DFT-r2SCAN predicts that infinite-layer CaFeO2 (space group P4/mmm) has an atomic volume of 11.8 A^3/atom. In experiments on CaFeO2 (P4/mmm), the volume is 12.69 Å³/atom (diffraction).
rVV10 predicts that Pd2PtSn (space group P4/mmm) (-3% biaxial strain in the (001) plane) has an atomic volume of 16.6 A^3/atom.
DFT-PBEsol gives K2PtP2 (space group Cmcm) an atomic volume of 25.8 A^3/atom.
DFT (LDA) predicts that Zr8Fe3Ni (space group P422) has an atomic volume of 17.5 A^3/atom.
DFT-PBEsol predicts that LiAgPtSn (space group F-43m) has an atomic volume of 16.3 A^3/atom.
DFT-PBEsol predicts that Mo2Al3 (space group Fdd2) has an atomic volume of 14.8 A^3/atom.
rVV10 predicts that Pt3GeSe4Te4 (space group Cm) has an atomic volume of 24.7 A^3/atom.
vdW-DF2 predicts that ordered Hg0.4Cd0.6S0.8Se0.2 (space group R3m) (+3% biaxial strain in the (0001) plane) has an atomic volume of 30.5 A^3/atom.
r²SCAN+D3(BJ) predicts that BiSe2S3F (space group P1) has an atomic volume of 24.4 A^3/atom.
HSEsol gives CeMnSi (space group P4/nmm) an atomic volume of 17.6 A^3/atom.
DFT-r2SCAN gives Be2SnZn2S5 (space group Imm2) an atomic volume of 19.1 A^3/atom.
PET-OMAD-S (machine-learned potential) predicts that Sr3Ag2Mg2P4 (space group P-3m1) has an atomic volume of 22.7 A^3/atom.
DFT-r2SCAN predicts that Ca4Zn2Ni3Ru (space group Cm) has an atomic volume of 19.2 A^3/atom.
PET-OMat-S (machine-learned potential) gives VZnAl2 (space group I-4m2) an atomic volume of 14.6 A^3/atom.
DFT-r2SCAN gives La2ScInO6 (space group R-3) an atomic volume of 13.7 A^3/atom.
r²SCAN+D3(BJ) gives Zr3S4Te2 (space group P3m1) (-2% biaxial strain in the (0001) plane) an atomic volume of 24.6 A^3/atom.
DFT-PBEsol predicts that MgSnBi2 (space group I-42d) has an atomic volume of 37.2 A^3/atom.
DFT-r2SCAN gives CoAu3 (space group R-3m) an atomic volume of 16.3 A^3/atom.
DFT-PBEsol gives BaCuSi (space group P63/mmc) an atomic volume of 24.1 A^3/atom.
DFT-r2SCAN gives NaTl4Br3I2 (space group C2/m) an atomic volume of 38.1 A^3/atom.
DFT-r2SCAN gives Hf2WIn (space group P4/mmm) an atomic volume of 19.9 A^3/atom.
DFT-PBEsol gives In2Te3 (indium sesquitelluride) (space group P21/m) an atomic volume of 32.2 A^3/atom. Experimentally, In2Te3 (F-43m) has a volume of 35.18 Å³/atom (diffraction).
r²SCAN+SOC gives ordered K0.2Na0.8I (space group R-3m) an atomic volume of 35.8 A^3/atom.
DFT-r2SCAN gives FeAsO4 (space group I41md) (remark: doubtful: the cell isn't fully relaxed) an atomic volume of 9.6 A^3/atom. When FeAsO4 (P21/c) is measured, the volume is 12.36 Å³/atom (diffraction).
M06-SX predicts that CsCl-type IrAl (+1.5% biaxial strain in the (110) plane) has an atomic volume of 13.6 A^3/atom.
PET-MAD-S 1.6 (machine-learned potential) gives Pb2Zn3S3Se2 (space group R3m) an atomic volume of 25.8 A^3/atom.
DFT-r2SCAN predicts that CaFeC (space group P4/nmm) has an atomic volume of 16.0 A^3/atom.
HSE12s gives CsAlTe2 (space group C2/c) an atomic volume of 42.6 A^3/atom.
SevenNet-0 (machine-learned potential) predicts that Na2ZnGeS3Te (space group Cm) has an atomic volume of 24.8 A^3/atom.
DFT-PBEsol gives CsCl-type LaIn (space group Pm-3m) an atomic volume of 29.5 A^3/atom.
PET-OMat-S (machine-learned potential) predicts that Rb2PdCd2Cl8 (space group C2/m) has an atomic volume of 29.2 A^3/atom.
SevenNet-0+D3(BJ) (machine-learned potential) predicts that Br3F (space group Cmc21) (at 2 GPa) has an atomic volume of 24.3 A^3/atom.